## SrCu5 (F-43m), on the lattice of SrAu5
GGA-PBEsol results
DOS within ~0.2 eV of EF: 0.492 states/eV per atom

## orthorhombic lanthanum lutetium oxide, +2% biaxial strain in the (001) plane
HSE results
calculated energy band gap: 6.29 eV
measured: unstrained LaLuO3 (perovskite, Pnma): optical gap = 5.6 eV

## iron platinum (FePt) (Pmma, No. 51)
PET-OMat-S (machine-learned potential) results
volume per atom: 14.0 Å³/atom
measured: FePt (P4/mmm): volume = 13.70 Å³/atom (diffraction)

## tin diselenide (SnSe2) (I-42d, No. 122), -4.5% uniaxial strain along [110]
AM05 results
lowest zone-center optical phonon frequency (negative if imaginary): 31.06 1/cm

## Ag10PtAu (Fmmm, No. 69)
PET-OMat-S (machine-learned potential) results
compression modulus: 98 GPa

## MgCu2GeTe2Se2 (Fmm2, No. 42)
N12 results
formation energy: -0.30 eV/atom

## Ni2Ir (P-6m2, No. 187)
HSE results
remark: doubtful
formation energy: -0.01 eV/atom

## Ta3W5 (Cmmm, No. 65)
PET-OMat-S (machine-learned potential) results
volume per atom: 16.8 Å³/atom